When Sn3Ge (I-42d) is calculated with MACE-MPA-0 (machine-learned potential), the formation energy per atom is 0.08 eV/atom.

When the (100) surface of Ta2O5 (Pmmn) (5.8 Å film) is calculated with HSE06@PBE, the calculated direct gap Eg,dir is 4.717 eV. Experiment gives bulk Ta2O5 (Amm2) a band gap of 4.0 eV (powder, diffuse reflectance).

When a neutral gallium interstitial in Y₂CoGa₈ (P4/mmm, No. 123) (33-atom cell, μi = μi(pure element)) is calculated with DFT (r2SCAN) (remark: doubtful: it includes the strain energy of another functional's geometry), the defect formation energy is 0.45 eV.

When a neutral Se interstitial in Sn2GeSeTe2 (P3m1) (24-atom cell, from the pure elements) is calculated with rSCAN (remark: doubtful: it includes the strain energy of another functional's geometry), the defect formation energy is 1.41 eV.

We ran DFT (r2SCAN) on the LiMnAs(100) surface (P4/nmm, No. 129) (slab thickness = 7.6 Å) (remark: not the ground state; doubtful: it includes the strain energy of another functional's geometry) and found that its surface energy γ is 0.57 J m⁻².

We ran DFT-PBEsol on a neutral Al vacancy in In2AlNSb2 (P3m1) (24-atom cell) and found that its near-Fermi-level density of states (DOS, window half-width ≈ 0.4 eV) is 0.329 states/eV per atom.

We ran DFT (LDA) on tin-site indium in a sheet of SnTiSe₄ (25% In-doped) and found that its near-Fermi-level density of states (DOS, window half-width ≈ 0.4 eV) is 0.352 states/eV per atom.

When NbReSi₄ (P1̄, No. 2) is calculated with DFT-PBE, the V/N is 13.9 A^3/atom.